Simulation summary

Within r2SCAN, Sm2ScAu3Sb4 (I-42d) is found to have a formation energy of -0.9 eV per atom.
Within r2SCAN, AlNi (Cmcm, orthorhombic) is found to have a formation energy of -0.5 eV per atom. Experimentally, AlNi (Pm-3m) has a formation enthalpy of -120 kJ/mol (thermochemical measurement).
Mn$_2$GeC(20$\bar{2}$1) surface (P6$_3$/mmc, hexagonal) was studied in r2SCAN, where its surface energy equals 1.4 J/m².
Rb2La2S3 (R-3m) was studied in r2SCAN+rVV10, where its bulk modulus equals 23 GPa.
Bi$_2$Sc$_4$O (I4/mmm, tetragonal) was studied in r2SCAN, where its bulk modulus equals 80 GPa.
Within r2SCAN, PtZrSi (Pnma, orthorhombic) is found to have a magnetic moment of 0.0 μB per atom.
Within r2SCAN, Zn$_3$Ni$_2$Ge (Fd$\bar{3}$m, cubic) is found to have a volume of 13 Å³ per atom.
Bi$_4$Pb$_3$Pd$_3$ (I422, tetragonal) (treated as non-magnetic) was studied in r2SCAN+rVV10, where its formation energy equals -0.2 eV per atom.